First-principles data

* C2N2 (Pbca, no. 61), ε_biax = +1% in the (001) plane: rev-vdW-DF2 atomic volume 16.5 Å^3/atom
* Pt3CuSn6 (R-3m, no. 166): vdW-DF-C09 mean density of states in a window of roughly ±0.2 eV centred on E_F 0.349 states/eV per atom
* stibivanite (Sb2VO5) (C2/c), spins ferromagnetic: HSE (remark: doubtful: it includes the strain energy of another functional's geometry) heat of formation -1.83 eV per atom
* Ti2SiMoC4 (P3m1, no. 156): MACE-MPA-0 (machine-learned potential) heat of formation -0.02 eV per atom
* TlCuTiSe3 (P21/m, no. 11): HSE average distance from the Se site to its first coordination shell 2.531 angstrom
* CuFeBr2I2 (P1, no. 1), ε_biax = +2% in the (001) plane: r²SCAN+rVV10 conduction-band effective mass 4.53 m0
* BePbHgSe3 (Cm), on the lattice of BeCdHgSe3: B3LYP calculated lowest direct bandgap 2.678 eV
* Ca2Ni2O5 (P4/mmm): r²SCAN (remark: doubtful) mean density of states in a window of roughly ±0.2 eV centred on E_F 0.410 states/eV per atom
* K2InSbI6 (R3): r²SCAN orientationally averaged effective hole mass (harmonic average) 0.143 m0
* WSn3S3Se5 (Pm, no. 6): rev-vdW-DF2 atomic volume 24.6 Å^3/atom
* Ta3Ag (Cmmm), at 8 GPa: HSE12s calculated E_g 0.00 eV
* CsKCu2C4 (P4/mmm): SevenNet-0 (machine-learned potential) atomic volume 26.1 Å^3/atom
* Co2B (I4/mcm, no. 140), pressure: 7.5 GPa: AM05 mean density of states in a window of roughly ±0.2 eV centred on E_F 1.051 states/eV per atom, spin polarization P close to the Fermi level -50.41 %, largest single-site spin moment (m_max) 0.923 Bohr magnetons; vs expt.: Co2B (tetragonal CuAl2-type, I4/mcm) at ambient pressure: ordered moment = 0.8 μB (for Co)
* SrMg2Ag4 (I4/mmm, no. 139), uniaxially strained by +1% along [110]: r²SCAN average Poisson strain -0.302 %
* Sn2LaTaO6 (R-3, no. 148): GGA-PBEsol calculated E_g 2.32 eV
* Eu4Sb2O (I4/mmm, no. 139), +2.4% (001) biaxial strain, out-of-plane dimension fixed: GGA-PBEsol spin polarization P close to the Fermi level 98.61 %, largest single-site spin moment (m_max) 6.643 Bohr magnetons, elastic strain energy 11.41 meV/atom, average in-plane stress (tensile positive) 2.871 GPa
* C2H6Zn (P21/c), at 2 GPa: r²SCAN+D3(BJ) (remark: doubtful) orientationally averaged effective hole mass (harmonic average) 1.816 m0
* cubic perovskite GeTiO3: GGA-PBEsol extinction coefficient at 193 nm 2.308, average ε_∞ 9.741, n_∞ (orientational average) 3.121, birefringence (n_e − n_o) 0.000
* double perovskite Cs2CuBiCl6 (Fm-3m): GAM atomic volume 31.1 Å^3/atom
* MgCd2ZnTe4 (P-42m): PET-MAD-S 1.6 (machine-learned potential) B_0 40 GPa
* Co2Pd3Fe (Pmm2, no. 25), uniaxial [001] strain of -1.5%, laterally clamped: GGA-PBEsol mean density of states in a window of roughly ±0.2 eV centred on E_F 0.984 states/eV per atom, spin polarization P close to the Fermi level -72.98 %, largest single-site spin moment (m_max) 3.007 Bohr magnetons
* CoNi3Ag2 (P3m1, no. 156): EAM (force field) (remark: without LO-TO splitting) highest phonon wavenumber at q = 0 (without LO–TO splitting) 291 cm-1
* Nb3MoC2N2 (P3m1): LDA mean density of states in a window of roughly ±0.2 eV centred on E_F 0.326 states/eV per atom
* FeCoSe3 (Cmc21, no. 36): GGA-PBEsol atomic volume 15.3 Å^3/atom
* CsLi2Cl3 (P-4m2): AM05 heat of formation -1.96 eV per atom
* cubic LaGaO3: r²SCAN heat of formation -2.97 eV per atom
* Al4N2AsSb (P-4m2), on the lattice of Ga4N2AsSb: r²SCAN extinction coefficient at 589 nm 0.537, index of refraction at 193 nm 1.902, extinction coefficient at 193 nm 2.093
* MnCoF6 (R-3, no. 148): GGA-PBEsol (remark: not the ground state) elastic modulus C44 50.88 GPa, largest single-site spin moment (m_max) 2.571 Bohr magnetons, Poisson's ratio from the Hill-averaged bulk and shear moduli 0.078, polycrystalline P-wave velocity 4.406 km/s, v_t (polycrystal) 2.981 km/s, Debye temperature from elastic constants 422.1 K
* Hf2Sn3S10 (C2/m, no. 12), lattice fixed to that of Hf2Sn3Se10: r²SCAN+D3(BJ) calculated lowest direct bandgap 0.952 eV
* Cd3SnPbSe5 (R3m, no. 160): WC (remark: doubtful: it includes the strain energy of another functional's geometry) heat of formation -0.53 eV per atom
* BaPbSn2O6 (Amm2): PBEsol+U conduction-band effective mass 0.29 m0
* TlNiF3 (Pm-3m, no. 221), lattice fixed to that of TlPdF3: LDA largest single-site spin moment (m_max) 1.686 Bohr magnetons